We ran PBEsol on CsHgAs3O6 (space group R3) and found that its E_form is -1.18 eV atom⁻¹. We ran PBE+D3(BJ) on AgP₂Se₆V (space group C2, monoclinic) and found that its E_form is -0.23 eV atom⁻¹. When Ge₂Si₂Ti₃V (space group Pmmm, orthorhombic) is calculated with PBEsol, the E_form is -0.47 eV atom⁻¹. When B₃N₂P (space group P3m1, trigonal) is calculated with PET-OMat-S (machine-learned potential), the E_form is -0.56 eV atom⁻¹. When MoNbS₈W₂ (space group P3m1, trigonal) is calculated with rev-vdW-DF2, the E_form is -1.04 eV atom⁻¹. When InO₃Sc (space group C2/m, monoclinic) is calculated with PBE, the E_form is -2.49 eV atom⁻¹. We ran PET-MAD-S 1.6+D3(BJ) (machine-learned potential) on Al₂InNP₂ (space group P3m1, trigonal) and found that its E_form is -0.39 eV atom⁻¹. When Sr2MgWO6 (space group P4/mcc) is calculated with revPBE (remark: doubtful: it includes the strain energy of another functional's geometry), the E_form is -2.69 eV atom⁻¹. We ran MACE-MPA-0 (machine-learned potential) on BaHf₂O₆Sr (space group Fm3̄m, cubic) and found that its E_form is -3.52 eV atom⁻¹. We ran PET-OMat-S (machine-learned potential) on MnSe₂Zn (space group C2/m, monoclinic) and found that its E_form is -0.40 eV atom⁻¹. When C₃Ge₂Si (space group Cm, monoclinic) is calculated with PW91 (remark: doubtful: it includes the strain energy of another functional's geometry), the E_form is 0.50 eV atom⁻¹. When rutile HfO2 (space group P42/mnm) is calculated with PBEsol, the E_form is -3.59 eV atom⁻¹. In the lab, HfO2 (monoclinic, P21/c) shows a formation enthalpy of -1145 kJ/mol, or -3.956 eV/atom. When As₂CrFe (space group P3̄m1, trigonal) is calculated with PBE, the E_form is -0.15 eV atom⁻¹. When CSi5 (space group P3m1) is calculated with PET-OMat-S (machine-learned potential), the E_form is 0.26 eV atom⁻¹. We ran PBEsol on BaSr2Zr3O9 (space group P4/mmm) and found that its E_form is -3.37 eV atom⁻¹. We ran MACE-MPA-0 (machine-learned potential) on C₃Ti₄ (space group R3m, rhombohedral) and found that its E_form is -0.79 eV atom⁻¹. We ran MACE-MPA-0 (machine-learned potential) on palladium monoselenide (space group P4₂/m, tetragonal) and found that its E_form is -0.33 eV atom⁻¹. When HfPSbTi (space group P6̄m2, hexagonal) (P3m1-ordered, unlike-pair fraction 5%) is calculated with SevenNet-l3i5 (machine-learned potential), the E_form is -0.97 eV atom⁻¹. We ran LDA on thallium tetrafluoroaluminate (space group C2/c, monoclinic) and found that its E_form is -3.28 eV atom⁻¹. We ran RPBE on InGa2P3 (space group P3m1) and found that its E_form is -0.32 eV atom⁻¹. When Ag₂Mg (space group Cmcm, orthorhombic) is calculated with PET-OMat-S (machine-learned potential), the E_form is -0.19 eV atom⁻¹. We ran rSCAN on NaTaN2 (space group R-3m) (remark: doubtful: it includes the strain energy of another functional's geometry) and found that its E_form is -1.11 eV atom⁻¹. When Co₆Ge₃HfSi₃ (space group P6̄m2, hexagonal) is calculated with r2SCAN, the E_form is -0.35 eV atom⁻¹. We ran PET-OMat-S (machine-learned potential) on Ge₃N₈SiSnZr (space group Pm, monoclinic) and found that its E_form is -0.34 eV atom⁻¹. We ran PET-OMat-S (machine-learned potential) on Co₃Ge₂Ni₂Si₃ (space group Cmmm, orthorhombic) (remark: doubtful: it includes the strain energy of another functional's geometry) and found that its E_form is -0.29 eV atom⁻¹. We ran PBE on O₆Ti₂Zr (space group Immm, orthorhombic) and found that its E_form is -2.95 eV atom⁻¹. We ran vdW-DF-cx on potassium trichlorocadmate (space group Pm3̄m, cubic) and found that its E_form is -1.80 eV atom⁻¹. When KCdCl3 (Pnma) is measured, the formation enthalpy is -844.7 kJ/mol (298 K, quoted from Glushko's handbook). When AgGaHg₂S₄ (space group Pmn2₁, orthorhombic) is calculated with SCAN, the E_form is -0.38 eV atom⁻¹. We ran PBEsol on Ca₂Cl₇K₃ (space group I4/mmm, tetragonal) and found that its E_form is -2.20 eV atom⁻¹. When BiKO₆Ti₂ (space group Pmm2, orthorhombic) is calculated with SevenNet-l3i5 (machine-learned potential) (remark: doubtful: it relaxed to a cell whose proportions differ from the given one's by over 8%), the E_form is -2.47 eV atom⁻¹. When ordered Sn₀.₇₅Si₀.₂₅ (space group R3m, rhombohedral) is calculated with PBE, the E_form is 0.12 eV atom⁻¹. We ran r2SCAN on Al₅GaN₆ (space group Cm, monoclinic) (remark: doubtful: it includes the strain energy of another functional's geometry) and found that its E_form is -1.44 eV atom⁻¹.